crystal & symmetry & case & experimental value & method & remark & result \\
\hline
tetragonal scandium palladium arsenide (ScPd$_5$As) & P4/mmm & - & - & r²SCAN+rVV10 & - & density of states within about 0.2 eV of the Fermi energy 0.224 states/eV per atom \\
rhombohedral Ta$_2$CoAl$_3$ intermetallic & R$\bar{3}$m & - & - & EAM (force field) & doubtful: it relaxed to a cell whose proportions differ from the given one's by over 8% & Hill-averaged shear modulus G$_H$ 36.53 GPa; Hill-averaged Young's modulus 99.96 GPa; second-order elastic constant C$_{11}$ 169.3 GPa; second-order elastic constant C$_{12}$ 99.46 GPa; second-order elastic constant C$_{13}$ 100.8 GPa; second-order elastic constant C$_{33}$ 201.1 GPa \\
tetragonal neptunium palladium silicide (NpPd$_2$Si$_2$) & I4/mmm & +3.6% biaxial strain in the (110) plane & - & PBEsol+SOC & not the ground state & density of states within about 0.2 eV of the Fermi energy 1.436 states/eV per atom; largest atomic spin magnetic moment 3.153 Bohr magnetons; maximum on-site orbital magnetic moment (absolute value) 3.117 Bohr magnetons \\
cubic ordered PuSe$_{0.25}$S$_{0.75}$ & Pm$\bar{3}$m & +1.6% biaxial strain in the (001) plane & - & PBEsol & doubtful & elastic strain energy 7.630 meV atom⁻¹ \\
ordered SnSe$_{0.5}$Te$_{0.5}$ & - & ultrathin sheet & - & HSE06 & - & EA 3.4 eV \\
monoclinic ZrHf$_2$Se$_4$Te$_2$ & C2/m & - & - & r²SCAN-L & - & calculated E$_g$ (direct) 0.386 eV \\
monoclinic niobium hafnium platinum telluride (NbHfPt$_2$Te$_8$) & C2/m & - & - & MS1 & - & density of states within about 0.4 eV of the Fermi energy 0.431 states/eV per atom \\
trigonal Y$_2$Pt$_4$In$_3$ intermetallic & P$\bar{3}$m1 & - & - & PBEsol & doubtful: it relaxed to a cell whose proportions differ from the given one's by over 8% & density of states within about 0.2 eV of the Fermi energy 0.460 states/eV per atom \\
tetragonal Pb$_5$S$_2$SeTe$_2$ & I4mm & at 6 GPa & - & HSEsol & doubtful: the gap is so narrow that the bands may be crossed or inverted & calculated E$_g$ (direct) 0.196 eV \\
HfZrMo4O16 & C2 & +0.5% biaxial strain in the (001) plane & - & HSE06 & - & energy at which optical absorption first reaches 10 per micrometre 4.710 eV; reflectance (589 nm) 14.64 %; refractive index at a wavelength of 589 nm 2.239; k at 589 nm 0.000; refractive index at a wavelength of 193 nm 2.343; k at 193 nm 1.502 \\
BaVH6 & R-3 & - & - & PBEsol & - & volume per atom 11 Å³/atom \\
tetragonal MnFe$_5$Al$_4$ intermetallic & P4/mmm & - & - & LDA & - & net magnetic moment μ 0.4 μ_B/atom \\
orthorhombic YRuIr intermetallic & Imma & - & - & PET-MAD-S 1.6 (machine-learned potential) & - & ΔE$_f$ -0.6 eV/atom \\
tetragonal Ag$_6$GeSO$_8$ & I4$_1$/amd & +1% biaxial strain in the (001) plane & - & HSE06 & - & calculated electronic band gap 0.8 eV \\
tetragonal SiC & P$\bar{4}$m2 & +0.5% biaxial strain in the (001) plane & unstrained SiC (R3m): volume 10.35 Å³/atom (diffraction) & GFN1-xTB (tight binding) & - & volume per atom 11 Å³/atom \\
monoclinic strontium phosphide (SrP) & C2/m & - & - & MS-PBEl & - & calculated electronic band gap 0.0 eV \\
tetragonal Pd$_4$YCaSi$_2$P$_2$ & P4mm & +3% uniaxial strain along [110] & - & r2SCAN & - & reflectance (589 nm) 44.22 %; refractive index at a wavelength of 589 nm 2.445; refractive index at a wavelength of 193 nm 1.907; k at 193 nm 1.671 \\
trigonal TiGe$_2$O$_6$ & P$\bar{3}$1m & - & - & MACE-MPA-0 (machine-learned potential) & - & frequency of the lowest Γ-point optical mode (negative values denote imaginary frequencies) 144.4 cm-1 \\
rhombohedral Mn$_3$CdSe$_2$Te$_2$ & R3m & at 0.5 GPa & - & PBEsol & not the ground state & density of states within about 0.2 eV of the Fermi energy 0.391 states/eV per atom; spin polarisation in the vicinity of the Fermi level -59.54 %; largest atomic spin magnetic moment 4.338 Bohr magnetons \\
rhombohedral BaCa$_2$Ag$_2$Ga$_2$ intermetallic & R$\bar{3}$m & on the lattice of BaCa2Zn2Ga2 & - & r2SCAN & - & density of states within about 0.2 eV of the Fermi energy 0.772 states/eV per atom \\
tetragonal silver copper chloride (AgCu$_2$Cl$_4$) & P$\bar{4}$2m & at 4 GPa & - & PBEsol & - & volume per atom 20 Å³/atom \\
tetragonal TlBa$_2$SbO$_6$ & P4/mmm & P4/mmm order with 67% unlike pairs & - & SCAN & doubtful: it includes the strain energy of another functional's geometry & energy relative to the Fm$\bar{3}$m ordering 12.80 meV atom⁻¹ \\
BaPb3 & R-3m & - & - & r2SCAN & - & volume per atom 34 Å³/atom \\
hexagonal bismuth fluoride (BiF$_3$) & P6$_3$/mmc & at 10 GPa & - & HSE06 & - & calculated E$_g$ (direct) 7.065 eV; median optical transition energy 9.978 eV \\